Within HSE, HfMgAl2 [P4/mmm] is found to have a bulk modulus K of 94 GPa.

Within PET-OMat-S+D3(BJ) (machine-learned potential), tetragonal In4 P1 Sb3 [P-4m2] is found to have a bulk modulus K of 45 GPa.

Within SevenNet-0 (machine-learned potential), Mg3ZnN [Pm-3m] is found to have a bulk modulus K of 52 GPa.

Within GGA-PBEsol, Hg2Zn2STe2Se [Pm] is found to have a bulk modulus K of 51 GPa.

Within GGA-PBEsol, hexagonal C1 Si1 Ta2 [P6_3/mmc] is found to have a bulk modulus K of 238 GPa.

orthorhombic Cu1 Pt1 Zr4 [Cmmm] was studied in GGA-PBEsol, where its bulk modulus K equals 135 GPa.

Within PBE0+SOC, monoclinic Cu2 Ga2 S1 Se2 Te1 [C2] is found to have a bulk modulus K of 64 GPa.

rhombohedral Al1 C1 Hf2 [R3m] was studied in MACE-MPA-0 (machine-learned potential), where its bulk modulus K equals 153 GPa.

tetragonal Ba1 Ga2 Mg1 Zn1 [I-4m2] was studied in GGA-PBEsol, where its bulk modulus K equals 47 GPa.

Within PET-OMAD-S (machine-learned potential), orthorhombic Al5 As6 In1 [C222] is found to have a bulk modulus K of 65 GPa.

monoclinic As2 In5 N2 P1 [Cm] was studied in PET-OMat-S (machine-learned potential), where its bulk modulus K equals 68 GPa.

Li4Zn4As3P [Cm] was studied in GGA-PBEsol, where its bulk modulus K equals 65 GPa.

In experiments on Ag1 Au1 Te4 (P2/c), the bulk modulus is 41.1 GPa (low-pressure monoclinic P2/c, single crystal, 300 K, high-pressure XRD). Within GGA-PBEsol, monoclinic Ag1 Au1 Te4 [P2/c] is found to have a bulk modulus K of 37 GPa.

rhombohedral Mn3 Nb2 Si1 [R-3m] was studied in MACE-MPA-0 (machine-learned potential), where its bulk modulus K equals 185 GPa.

rhombohedral Co3 Mo1 Si4 [R3] was studied in HSE, where its bulk modulus K equals 216 GPa.

Within PET-MAD-S 1.6+D3(BJ) (machine-learned potential), LiRhSe2 [R3m] is found to have a bulk modulus K of 63 GPa.